Calculated properties

formula; space group; case; theory; remark; result; measured
Sc4TaN5(001) slab; I4/m, tetragonal; -; DFT (r2SCAN); -; surface formation energy 1.42 J m⁻²; -
IrAlSi; Aea2, orthorhombic; -; DFT (r2SCAN); -; magnetic moment per atom 0.00 Bohr magnetons per atom; -
BeGa2O4; Pnma, orthorhombic; -; hybrid DFT (HSE06); -; calculated lowest direct bandgap 4.93 eV; -
ordered MgSn0.5Ge0.5N2; Pmn21, orthorhombic; -; DFT (r2SCAN); -; max. principal κL (300 K, BTE, r2SCAN) 58.99 W/mK; -
Y3IrO6; R-3; -; HSE06, with r2SCAN's spin-orbit correction; -; calculated absorber energy bandgap (Eg) in the photodiode 3.65 eV; -
Zn2MnF6; I4/m; -; r2SCAN+U; -; compression modulus 67 GPa; -
ordered CuBSe0.5S1.5; C2, monoclinic; -; DFT (r2SCAN); -; "high-frequency dielectric constant 8.08; lowest optical phonon frequency at Γ 90 cm-1; highest optical phonon frequency for q → 0 including the nonanalytic term 669 cm-1; average frequency of the IR-active modes 388 cm-1"; -
Cu3VSeS3; Pmn21, orthorhombic; -; hybrid DFT (HSE06); -; calculated bandgap energy 0.95 eV; -
CsGaP2; P21/c, monoclinic; -; perturbation theory (r2SCAN); -; ε_inf specified in the AMSET settings 6.6; -
PrAu3Tl2; P63/mmc, hexagonal; -; DFT (PBEsol); 4f moments left out; magnetic moment per atom 0.00 Bohr magnetons per atom; -
ordered BaHf0.5Zr0.5O3; Fm-3m, cubic; -; hybrid DFT (HSE06); -; calculated bandgap energy 4.91 eV; -
Li2MgNb4O8; P2/m; -; DFT (r2SCAN); -; "elastic shear modulus 95 GPa; Young's modulus (Y) 240 GPa"; -
CdZn2BeTe4; P-4m2, tetragonal; -; r2SCAN+rVV10; -; magnetic moment per atom 0.00 Bohr magnetons per atom; -
ZnInNS; R3m, rhombohedral; -; HSE06 with spin-orbit coupling where it matters, at 300 K; -; electron density-of-states effective mass (HSE06) 0.13 m_e; -
FeCo2Ge2; Pmma, orthorhombic; -; phonons alone in PBEsol, with the spins held in order, at 300 K; -; "electron MFP for e-ph scattering ℓe-ph(300 K) 5.2 nm; phonon-limited electrical resistivity at 300 K 29.85 μΩ-cm"; -
Zn2BeTe3; Cmc21, orthorhombic; -; an optimally tuned hybrid (PBE-based, with a spin-orbit correction); -; calculated difference between the minimum direct gap and the fundamental gap with the optimally tuned hybrid functional 0.00 eV; -
ScWMoB6; R3m, rhombohedral; gap: HSE06, wavelength: 193, period: 100, width: 30, height: 150; r2SCAN, with independent particles; -; "193 nm refractive index (RI) of the film 2.11; extinction coefficient k of the film at 193 nm 1.89"; -
ordered Rb0.5K0.5Ni2CoO6; C2/m, monoclinic; temperature: 300, mass of: K, mass: 85.5; Boltzmann equation in r2SCAN+U, with K's mass set to 85.5; -; "off-diagonal fraction of the phonon thermal conductivity at 300 K in an r2SCAN+U BTE calculation with the mass of one atomic species changed 1.42 %; τ_4ph⁻¹/τ_tot⁻¹ of heat-carrying modes (300 K, BTE, r²SCAN+U, modified mass for one element) 6.6 %; mean free path Λ50 at which the normalised cumulative κ_lat reaches 0.5 (r²SCAN+U BTE, one element's mass modified, T = 300 K) 49.9 nm; κ_lat(300 K) along the a axis from the BTE with r2SCAN+U force constants and mass substitution on one element 68.45 W/mK; lattice thermal conductivity along the b axis at 300 K (BTE, r2SCAN+U) with the atomic mass of one element modified 59.69 W/mK; lattice thermal conductivity along the c axis at 300 K (BTE, r2SCAN+U, one element's mass altered) 5.76 W/mK"; -
K3Ag2; C2/c; -; DFT (r2SCAN); -; electrical resistivity at 300 K 41.6 μΩ-cm; -
AcP; Fm-3m; temperature: 300; derived from AMSET without the carriers' screening of phonons (r2SCAN's bands fitted to HSE06's, with spin-orbit coupling), and from the phonons' Boltzmann equation (r2SCAN+rVV10); -; ZT_max (n-type, T = 600 K, κph scaled from 300 K) 0.16; -
cubic diamond (carbon); -; -; hybrid DFT (HSE06); -; calculated lowest direct bandgap 6.99 eV; smallest direct gap = 7.3 eV (diamond, 298 K)
Fe2Ni; Immm, orthorhombic; -; DFT (r2SCAN); -; "maximum atomic magnetic moment μ_max 2.97 μ_B; Js 2.19 T; unsigned degree of spin polarisation at EF 52 %; E(lowest non-FM order) − E(FM) 76 meV per magnetic atom"; -
CsNaSnF6; Pbcn; -; hybrid DFT (HSE06); -; calculated bandgap energy 7.84 eV; -
Tm2O3 (thulium(III) oxide); R-3c, rhombohedral; -; hybrid DFT (HSE06); 4f levels left out; calculated bandgap energy 6.12 eV; Tm2O3 (Ia-3): band gap = 5.48 eV (optical spectra)